Computed values

| compound | space group | case | functional | volume [Å³/atom] | observed |
|---|---|---|---|---|---|
| ThMnGe | P4/nmm, #129 | - | DFT-r2SCAN | 21.6 | - |
| Er<sub>3</sub>NiPd<sub>2</sub>Sn<sub>3</sub> | P-62m, #189 | - | DFT-PBE | 20.9 | - |
| LiCrVCl6 | R3 | - | r2SCAN+rVV10 | 20.8 | - |
| LaFe<sub>2</sub>P<sub>2</sub> | I4/mmm, #139 | no spin | DFT-r2SCAN | 15.8 | - |
| Mn<sub>2</sub>VO<sub>4</sub> spinel | - | - | DFT-r2SCAN | 11.1 | - |
| BaNiO₂ (barium nickel oxide) | P3₁21 | - | r2SCAN+U | 16.6 | BaNiO2 (Cmcm): volume 15.66 Å³/atom (diffraction) |
| (PCl<sub>3</sub>)(POCl<sub>2</sub>F) | P-1, #2 | - | r2SCAN+D4 | 24.9 | - |
| PtZnGa | I4/mmm, #139 | - | DFT-r2SCAN | 17.2 | - |
| Li2MgMnF6 | R3 | - | DFT-PBE | 11.0 | - |
| Sc<sub>2</sub>OsIr | Fm-3m, #225 | - | DFT-r2SCAN | 16.4 | - |
| VReO<sub>6</sub> | P2<sub>1</sub>, #4 | - | r2SCAN+rVV10 | 11.9 | - |
| Mn<sub>4</sub>Os | I4/m, #87 | - | DFT-r2SCAN | 13.9 | - |
| LaTa<sub>7</sub>N<sub>2</sub> | P4/mmm, #123 | - | DFT-r2SCAN | 17.8 | - |
| Cu<sub>2</sub>Mn<sub>3</sub>F<sub>10</sub> | P-1, #2 | - | r2SCAN+U | 12.2 | - |
| SrTeO<sub>4</sub> | Pbcn, #60 | - | r2SCANh | 15.3 | volume 15.40 Å³/atom (295 K, diffraction) |
| ordered Rb₀.₅K₁.₅O | P4/nmm, tetragonal | - | DFT-r2SCAN | 22.5 | - |
| LuFeO<sub>3</sub> | Pnma, #62 | - | r2SCAN+rVV10 | 11.9 | volume 10.94 Å³/atom (diffraction) |
| RbPH<sub>2</sub> | P2<sub>1</sub>/m, #11 | - | DFT-r2SCAN | 22.9 | - |
| MgFeB<sub>4</sub> | Pbam, #55 | - | DFT-r2SCAN | 8.4 | - |
| angelellite (Fe<sub>4</sub>O<sub>3</sub>(AsO<sub>4</sub>)<sub>2</sub>) | - | - | DFT-r2SCAN | 11.1 | volume 11.08 Å³/atom (diffraction) |
| CdMoO₃(SeO₃) | P2₁ | - | r2SCAN+rVV10 | 13.5 | - |
| Th<sub>2</sub>Mn<sub>3</sub>Ge<sub>2</sub>C<sub>2</sub> | I4/mmm, #139 | - | DFT-r2SCAN | 16.9 | - |
| ZnIn<sub>2</sub>SnN<sub>4</sub> | Pm, #6 | - | DFT-r2SCAN | 14.6 | - |
| HgCdTe<sub>2</sub> | Pmc2<sub>1</sub>, #26 | - | r2SCAN+rVV10 | 34.7 | - |
| Li2Ni3O3F2 | I4/mmm | - | r2SCAN+U | 8.8 | - |
| beta-MoGe<sub>2</sub> | - | no spin | DFT-r2SCAN | 15.0 | MoGe2 (Pnma): volume 15.65 Å³/atom (diffraction) |
| YbMoO4Cl | C2/m | - | DFT-r2SCAN | 16.9 | - |
| FrCsSe<sub>2</sub> | P-62m, #189 | - | DFT-r2SCAN | 46.6 | - |
| Na<sub>5</sub>LiO<sub>3</sub> | Amm2, #38 | - | DFT-PBE | 12.6 | - |
| tetragonal Rb<sub>2</sub>KInF<sub>6</sub> | - | - | DFT-PBE | 19.8 | volume 18.76 Å³/atom (270 K, diffraction) |
| Cs<sub>3</sub>Zr<sub>2</sub>I<sub>9</sub> | P6<sub>3</sub>/mmc, #194 | - | r2SCAN+rVV10 | 42.5 | volume 42.10 Å³/atom (diffraction) |
| MgVO<sub>3</sub> | Cmcm, #63 | - | r2SCAN+U | 13.9 | MgVO3 (Cmmm): volume 13.88 Å³/atom (diffraction) |